Task: estimate the PET-OMat-S+D3(BJ) (machine-learned potential) result for 19H-silicon carbide ((10-10) in-plane biaxial strain of +1%).
Answer: V/N 10.4 Å³/atom
In experiments on unstrained SiC (P3m1), the volume is 10.34 Å³/atom (diffraction).

Q: What does optB88-vdW give for Nb2Ti6Si7Ge (space group Pmmm) (at 2 GPa)?
A: The V/N is 15.2 Å³/atom.

Task: estimate the LDA result for cubic cesium lead tribromide (space group Pm-3m) ((001) in-plane biaxial strain of -0.75%).
Answer: V/N 38.2 Å³/atom
Experiment gives unstrained CsPbBr3 (Pm-3m) a volume of 40.45 Å³/atom (diffraction).

Task: estimate the SevenNet-0 (machine-learned potential) result for BaZrO2 (space group R3m).
Answer: V/N 21.0 Å³/atom

Task: estimate the r²SCAN result for cubic perovskite BaFeO3.
Answer: V/N 12.2 Å³/atom
In experiments on BaFeO3 (R3m), the volume is 13.08 Å³/atom (293 K, diffraction).

Task: estimate the PET-OMat-S (machine-learned potential) result for Ga4PAsSb2 (space group P1).
Answer: V/N 26.0 Å³/atom

Q: What does r²SCAN give for gallium orthophosphate (GaPO4) (space group I-4)?
A: The V/N is 14.9 Å³/atom.
As measured, GaPO4 (P3121) has a volume of 12.74 Å³/atom (293 K, diffraction).

Task: estimate the GGA-PBEsol result for rutile GeO2 (space group P42/mnm) (+2% uniaxial strain along [100]).
Answer: V/N 9.5 Å³/atom
Measurements on unstrained GeO2 (P42/mnm) find a volume of 9.20 Å³/atom (diffraction).

Q: What does MACE-MPA-0 (machine-learned potential) give for β-copper(II) pyrophosphate (space group C2/m)?
A: The V/N is 11.8 Å³/atom.
In experiments on it, the volume is 10.91 Å³/atom (diffraction).

Q: What does revTPSS give for Ni2SSe (space group P3m1)?
A: The V/N is 16.9 Å³/atom.

Q: What does LAK give for zirconium orthosilicate (ZrSiO4) (space group Cmmm)?
A: The V/N is 10.5 Å³/atom.
In experiments on ZrSiO4 (I41/amd), the volume is 10.93 Å³/atom (diffraction).

Q: What does optB88-vdW give for CdGeS2 (space group I4/mcm) (+1.2% biaxial strain in the (001) plane)?
A: The V/N is 27.0 Å³/atom.

Task: estimate the rev-vdW-DF2 result for Sn3Si3C4Ge2 (space group P3m1) (under uniaxial strain of -3% in the [1-100] direction).
Answer: V/N 16.5 Å³/atom

Q: What does GGA-PBEsol give for InGaBSb3 (space group P3m1)?
A: The V/N is 26.7 Å³/atom.

Task: estimate the PET-MAD-S 1.6 (machine-learned potential) result for L11 CuPt.
Answer: V/N 13.6 Å³/atom

Q: What does LDA give for IrCoAl2 (space group P4/mmm)?
A: The V/N is 12.1 Å³/atom.

Q: What does GGA-PBE give for GeSiS4 (space group I-4) (under uniaxial strain of +3% in the [001] direction)?
A: The V/N is 24.2 Å³/atom.

Q: What does vdW-DF-cx give for Pt4S2Se3Te3 (space group P3m1)?
A: The V/N is 21.3 Å³/atom.

Q: What does r2SCAN+rVV10 give for 2H-molybdenum ditelluride (space group P63/mmc) (under uniaxial strain of +2% in the [11-20] direction)?
A: The V/N is 26.1 Å³/atom.
Experiment gives unstrained MoTe2 (P63/mmc) a volume of 24.96 Å³/atom (diffraction).

Task: estimate the SevenNet-0 (machine-learned potential) result for Na3Cl2Br (space group P-6m2) ((0001) in-plane biaxial strain of -3%).
Answer: V/N 23.6 Å³/atom

Q: What does PET-OMat-S (machine-learned potential) give for MnVO4 (space group Cmmm)?
A: The V/N is 10.0 Å³/atom.

Task: estimate the GGA-PBE result for Fe3N (space group P6322).
Answer: V/N 10.2 Å³/atom
When it is measured, the volume is 10.58 Å³/atom (diffraction).

Q: What does MACE-MPA-0 (machine-learned potential) give for InGaAl3N5 (space group R3m) ((0001) in-plane biaxial strain of -1%)?
A: The V/N is 11.6 Å³/atom.

Q: What does PBE+D3(BJ) give for AgScBr4 (space group R-3m)?
A: The V/N is 25.5 Å³/atom.